Computed values

Within MACE-MPA-0 (machine-learned potential), rhombohedral Cd1 Hg1 Te2 (space group No. 160) is found to have an average volume per atom of 36.9 Å³/atom. RbIrS2 (space group P-3m1) was studied in DFT-LDA, where its average volume per atom equals 20.4 Å³/atom. Within PET-OMAD-S (machine-learned potential), TiPd7 (space group I4/mmm) (+1.2% biaxial strain in the (100) plane) is found to have an average volume per atom of 14.6 Å³/atom. Within optB88-vdW, monoclinic Cd1 S2 Zn1 (space group No. 8) is found to have an average volume per atom of 23.3 Å³/atom. Within DFT (r2SCAN), Cs2GeP2 (space group Ibam) (-1.2% biaxial strain in the (100) plane) is found to have an average volume per atom of 34.2 Å³/atom. Within hybrid DFT (HSE06), orthorhombic Cr2 Mn1 (space group No. 63) ((010) in-plane biaxial strain of +0.8%) is found to have an average volume per atom of 11.0 Å³/atom. Ag2BC2 (space group I4/mmm) was studied in optB86b-vdW, where its average volume per atom equals 12.5 Å³/atom. tetragonal Ba1 Ca4 Zn1 (space group No. 123) was studied in hybrid DFT (HSE06), where its average volume per atom equals 40.7 Å³/atom. orthorhombic Hf7 N4 Ti1 (space group No. 44) was studied in PET-MAD-S 1.6 (machine-learned potential), where its average volume per atom equals 14.9 Å³/atom. Within HSE12s, β-Sn (space group I41/amd) (-2.4% uniaxial strain along [100]) is found to have an average volume per atom of 27.0 Å³/atom. Measurements on unstrained Sn (I41/amd) find a volume of 27.05 Å³/atom (diffraction). Within MACE-MPA-0 (machine-learned potential), CsRbCaBrI3 (space group Imm2) is found to have an average volume per atom of 48.2 Å³/atom. Within HSE06+D3(BJ), orthorhombic C4 N6 (space group No. 64) (pressure: 2 GPa) is found to have an average volume per atom of 12.3 Å³/atom. Experiment gives C4 N6 (Cmce) at ambient pressure a volume of 14.21 Å³/atom (150 K, diffraction).